cubic Re-Co-Al compound ReCoAl₂ (space group #225) by r2SCAN -> net spin moment 0.18 μB/atom
rhombohedral copper vanadium chloride (Cu₂V₃Cl₈) (space group #166) by r²SCAN+rVV10 -> theoretical Eg^dir 2.33 eV
Sc2NiPtP2 (space group P21/m) by r2SCAN -> average volume per atom 14.8 Å^3/atom
monoclinic Ca₄P₂Te (space group #12) by HSE06 -> formation energy from the elements -1.36 eV/atom
orthorhombic rubidium bromide (RbBr₃) (space group #62) by r2SCAN -> net spin moment 0.00 μB/atom
trigonal potassium vanadium telluride (KVTe₂) (space group #164) by PBE -> average volume per atom 30.0 Å^3/atom
KVMoF6 (space group Ima2) by r²SCAN+U -> theoretical density 3.09 g/cc, E_compound − E_competing phases 44 meV per atom
monoclinic manganese oxide (Mn₅O₈) (space group #12) by r2SCAN -> average volume per atom 10.3 Å^3/atom [expt.: volume = 10.42 Å³/atom (diffraction)]